Calculated properties

formula	space group	case	theory	result	experiment
Cd₃BiNAs₂	P6̄m2, No. 187	at 4.5 GPa	r²SCAN	a-axis length 4.290 Å; lattice parameter c 10.89 Å; calculated density 6.794 g/cc; ⟨d_NN⟩ 2.424 Å; distance from nitrogen to the closest atom in its first coordination shell 2.376 Å; first-shell N bond distance (max.) 2.477 Å	-
LaY₃O₆	R3, No. 146	-	GGA-PBEsol	a-axis length 5.858 Å; lattice parameter c 15.02 Å; calculated density 5.599 g/cc; ⟨d_NN⟩ 2.238 Å; distance from oxygen to the closest atom in its first coordination shell 2.218 Å; first-shell O bond distance (max.) 2.538 Å	-
In₄GaAlP₆	Cm, No. 8	-3% uniaxial strain along [100]	GGA-PBEsol	a-axis length 17.16 Å; lattice parameter b 4.094 Å; lattice parameter c 8.179 Å; calculated density 4.406 g/cc; ⟨d_NN⟩ 2.450 Å; distance from phosphorus to the closest atom in its first coordination shell 2.383 Å	-
Fe3Ni2	Immm	-	GGA-PBE	a-axis length 2.632 Å; lattice parameter b 3.266 Å; lattice parameter c 13.35 Å; calculated density 8.246 g/cc; ⟨d_NN⟩ 2.464 Å	-
ordered Ga₀.₅Al₀.₅BN₂	P3m1, No. 156	-	rev-vdW-DF2	a-axis length 2.828 Å; lattice parameter c 9.709 Å; calculated density 4.307 g/cc; ⟨d_NN⟩ 1.700 Å	-
YAlGa₂N₄	I4̄, No. 82	-0.8% uniaxial strain along [001]	r²SCAN	a-axis length 4.707 Å; lattice parameter c 9.098 Å; calculated density 5.129 g/cc; ⟨d_NN⟩ 1.969 Å; distance from nitrogen to the closest atom in its first coordination shell 1.915 Å; first-shell N bond distance (max.) 2.218 Å	-
ordered Sc₀.₅In₀.₅N	R3̄m, No. 166	-1.6% biaxial strain in the (0001) plane	GGA-PBEsol	a-axis length 3.197 Å; lattice parameter c 15.69 Å; calculated density 6.737 g/cc; ⟨d_NN⟩ 2.243 Å; distance from indium to the closest atom in its first coordination shell 2.302 Å; first-shell In bond distance (max.) 2.302 Å	-
Sr₂BiTaO₆	Pmm2, No. 25	-	GGA-PBEsol	a-axis length 3.969 Å; lattice parameter b 7.798 Å; lattice parameter c 5.382 Å; calculated density 6.591 g/cc; ⟨d_NN⟩ 2.089 Å; distance from strontium to the closest atom in its first coordination shell 2.372 Å	-
ordered AlAs₀.₅Sb₀.₅	P4̄m2, No. 115	+2% biaxial strain in the (001) plane	GGA-PBE	a-axis length 4.317 Å; lattice parameter c 5.865 Å; calculated density 3.808 g/cc; ⟨d_NN⟩ 2.580 Å; distance from arsenic to the closest atom in its first coordination shell 2.548 Å; first-shell As bond distance (max.) 2.548 Å	-
Bi2Te3	R-3m	+1.2% biaxial strain in the (0001) plane	PBE+D3(BJ)	a-axis length 4.440 Å; lattice parameter c 29.88 Å; calculated density 7.820 g/cc; ⟨d_NN⟩ 3.114 Å; distance from tellurium to the closest atom in its first coordination shell 3.079 Å; first-shell Te bond distance (max.) 3.252 Å	unstrained Bi2Te3 (rhombohedral alpha, R-3m): a = 4.383 Å (hexagonal setting); unstrained Bi2Te3 (tellurobismuthite, R-3m): density 7.642 g/cm³
ordered Hg₀.₂₅Zn₀.₇₅Te	P3m1, No. 156	-1.5% biaxial strain in the (11-20) plane	r²SCAN	a-axis length 4.353 Å; lattice parameter c 14.29 Å; calculated density 6.334 g/cc; ⟨d_NN⟩ 2.650 Å; distance from zinc to the closest atom in its first coordination shell 2.619 Å; first-shell Zn bond distance (max.) 2.676 Å	-
Sc₄In₃YN₈	Pm, No. 6	-	r²SCAN	a-axis length 5.673 Å; lattice parameter b 3.279 Å; lattice parameter c 10.77 Å; calculated density 6.103 g/cc; ⟨d_NN⟩ 2.279 Å; lattice angle β of the conventional cell 99.99 deg	-